Calculated properties

PtPdIr2Si4 (Pm) by MACE-MPA-0 (machine-learned potential) -> formation enthalpy -0.7 eV per atom
InGaPAs (I2_12_12_1) by PBE+D3(BJ) -> atomic volume 24 A^3/atom
Ti3Nb2CN4 (R3m), -2% uniaxial deformation along [0001] by DFT (PBE) -> D(E) averaged from about 0.2 eV below to about 0.2 eV above E_F 0.387 states/eV per atom
B3N2As (P3m1) by DFT (r2SCAN) -> D(E) averaged from about 0.2 eV below to about 0.2 eV above E_F 0.073 states/eV per atom
CsV2F7 (C2/c) by DFT (r2SCAN) -> maximum local spin moment 1.870 μ_B
Al4PAs2Sb (Pm) by PBE0 -> computed band gap 2.0 eV
monoclinic Na2CO3, +3% uniaxial deformation along [001] by DFT (PBEsol) -> computed band gap 3.8 eV
Ti3Ta3Al2C4 (P3m1) by MACE-MPA-0 (machine-learned potential) -> formation enthalpy -0.7 eV per atom
HfZr2TiO8 (Pm), +3.6% uniaxial deformation along [100] by DFT (PBE) -> electron effective mass 1.21 mₑ
ordered Ge0.25Si0.75C (P3m1), under an applied pressure of 10 GPa by DFT (PBE) -> (V − V_0)/V_0 -4.638 %
α-cristobalite SiO2, (001) in-plane biaxial strain of +1.2% by HSE06@PBE -> computed E_g^dir 7.265 eV; vs measured: unstrained SiO2 (P42/mnm): optical gap = 8.75 eV (single crystal, 290 K, optical absorption threshold)
Cu4SnBi10 (R3m) by DFT (PBE) (remark: doubtful: the cell's symmetry or starting geometry may have kept it from a lower structure) -> D(E) averaged from about 0.4 eV below to about 0.4 eV above E_F 0.293 states/eV per atom
Hf3SnO8 (P-43m) by DFT (PBEsol) -> computed E_g^dir 3.755 eV
RuAg (P-6m2) by PET-OMat-S (machine-learned potential) -> formation enthalpy 0.6 eV per atom
LaYAl2O6 (P4/mmm) by MACE-MPA-0 (machine-learned potential) -> elastic stiffness constant C44 136.0 GPa, Poisson's ratio from the Hill-averaged bulk and shear moduli 0.238, longitudinal sound speed in the polycrystalline material 7.817 km/s, polycrystalline transverse sound velocity 4.583 km/s, θ_D from the mean sound velocity 686.8 K
BaSrReSnO6 (P3m1), lattice parameters set to BaSrMnSnO6 values by PBE+U -> computed band gap 0.0 eV